First-principles data

crystal & space group & system & method & remark & result & measured \\
\hline
ordered PbS0.2Te0.8 & I4/mmm, #139 & (001) in-plane biaxial strain of -0.75% & PBE & - & hole mass (harmonic mean over directions) 0.137 m_e; energy relative to the unstrained cell 1.376 meV/atom; mean in-plane stress, positive in tension -0.864 GPa & - \\
Si4C3Ge & Amm2, #38 & - & PBEsol & - & volume 12.6 Å³ per atom & - \\
ordered SnW0.5Mo0.5S4 & Pmm2, #25 & - & LDA & doubtful: it includes the strain energy of another functional's geometry & formation energy -0.43 eV per atom & - \\
LaYO3 & P-3m1 & +1% biaxial strain in the (10-10) plane, other dimensions held & MACE-MPA-0 (machine-learned potential) & without LO-TO splitting & highest zone-center phonon 549 cm⁻¹ & - \\
2H-SnS2 & P-3m1, #164 & +5.4% shear deformation between [1-100] and [0001] & PBE0 & - & calculated band gap 2.78 eV & SnS2 (P-3m1): band gap = 2.2 eV (n-type) \\
HfN & P63/mmc, #194 & +3.6% strain applied along the [0001] axis & r²SCAN & doubtful & mean Fermi velocity 5.155 10⁵ m/s & - \\
Pt3Bi2Se2 & I213, #199 & - & r²SCAN & - & density of states within about 0.4 eV of the Fermi level 0.257 states/eV per atom & - \\
W4SeTe7 & P3m1 & +2% biaxial strain in the (0001) plane, other dimensions held & rev-vdW-DF2 & - & energy relative to the unstrained cell 9.741 meV/atom; mean in-plane stress, positive in tension 3.076 GPa & - \\
ordered HgTe0.5S0.5 & Ima2, #46 & - & LDA & - & density of states within about 0.2 eV of the Fermi level 0.409 states/eV per atom & - \\
PtZnAl2 & P-3m1, #164 & - & PBEsol & - & density of states within about 0.2 eV of the Fermi level 0.449 states/eV per atom; mean Fermi velocity 8.315 10⁵ m/s & - \\
ScAlP2 & P3m1, #156 & - & GW (G0W0 from PBE) & - & calculated band gap 2.55 eV & - \\
Tl3B2Ta2NbO12 & Amm2, #38 & with the lattice vectors of K3B2Ta2NbO12 & PBEsol & - & electron effective mass 0.66 electron masses & - \\
MoPtTe4 & P-6m2, #187 & - & LDA & - & lowest optical phonon at the zone centre (negative if imaginary) 30.06 cm⁻¹ & - \\
Fe2Co3Cu3 & P4mm, #99 & (001) in-plane biaxial strain of +2.4% & PBE & - & strain normal to the (001) plane -3.582 % & - \\
Ge2N2O & Imm2, #44 & - & PBE+U & - & electron effective mass 0.41 electron masses & - \\
GeSi2O6 & C2, #5 & - & PBEsol & - & formation energy -2.48 eV per atom & - \\
HfWSiPd & Pmmm, #47 & - & PET-OMAD-S (machine-learned potential) & without LO-TO splitting & highest zone-center phonon 299 cm⁻¹ & - \\
TaW6Mo & R-3m, #166 & +6.75% shear deformation between [0001] and [1-100] & r²SCAN & - & mean distance to the nearest neighbour 2.725 Å; shortest distance from W to its first shell of neighbours 2.723 Å; longest distance from W to its first shell of neighbours 2.831 Å & - \\
Tb2Fe17C2 & C2/m & - & PBE & - & lattice constant a 9.624 Å; lattice constant b 8.584 Å; lattice constant c 6.474 Å; β of the conventional cell 98.60 ° & - \\
ordered Sb2Se0.5S0.5 & P-3m1, #164 & - & r2SCAN+D3(BJ) & - & formation energy -0.10 eV per atom & - \\
SnHfSi2O8 & Cmmm & - & r²SCAN & - & hole mass (harmonic mean over directions) 1.557 m_e; shear modulus (Hill average) 140.9 GPa; Young's modulus (Hill average) 358.3 GPa & - \\
NaMgSb & P4/nmm, #129 & - & HSE06 & - & calculated smallest direct gap 1.732 eV & - \\
BeZn3S4 & P3m1, #156 & - & PBEsol & - & volume 18.0 Å³ per atom & - \\
LaRu2Ge2 & I4/mmm, #139 & (110) in-plane biaxial strain of +2% & SCAN & - & density of states within about 0.2 eV of the Fermi level 0.448 states/eV per atom & - \\
CoNi2Cu2 & R-3m & - & r²SCAN & - & magnetic moment 0.62 μB per atom & - \\
Sr2HfTiO6 & Amm2 & -2.4% biaxial strain in the (010) plane & PBEsol & - & lattice constant a 7.730 Å; lattice constant b 5.791 Å; lattice constant c 5.600 Å; density 6.592 g/cm³; mean distance to the nearest neighbour 2.053 Å; shortest distance from Sr to its first shell of neighbours 2.594 Å & - \\
HfGe2TiO8 & Pmm2 & +3% uniaxial strain along [010] & PBE+D3(BJ) & - & energy relative to the unstrained cell 5.098 meV/atom; uniaxial stress, positive in tension 5.101 GPa; hole mass (harmonic mean over directions) 3.594 m_e & - \\
orthorhombic FeS2 & - & -0.8% strain applied along the [001] axis & PET-MAD-S 1.6+D3(BJ) (machine-learned potential) & - & lowest optical phonon at the zone centre (negative if imaginary) 202.2 cm⁻¹ & - \\
YScAlN3 & P21 & - & PBE & - & electron effective mass 0.88 electron masses & - \\
PbFCl-type LaOI & P4/nmm, #129 & - & PBE0@PBE & - & calculated band gap 6.13 eV & band gap = 4.82 eV (powder, diffuse reflectance) \\
body-centered cubic Au & - & - & PBEsol & - & density of states within about 0.2 eV of the Fermi level 0.277 states/eV per atom; mean Fermi velocity 14.26 10⁵ m/s; elastic constant C11 171.8 GPa; elastic constant C12 174.1 GPa; elastic constant C44 84.80 GPa & - \\
ordered AgTa0.5Nb0.5O3 & R-3, #148 & - & MACE-MPA-0 (machine-learned potential) & - & elastic constant C44 66.93 GPa; Poisson's ratio (Hill average) 0.314; longitudinal speed of sound in a polycrystal 5.765 km/s; transverse speed of sound in a polycrystal 3.003 km/s; elastic Debye temperature 430.4 K & - \\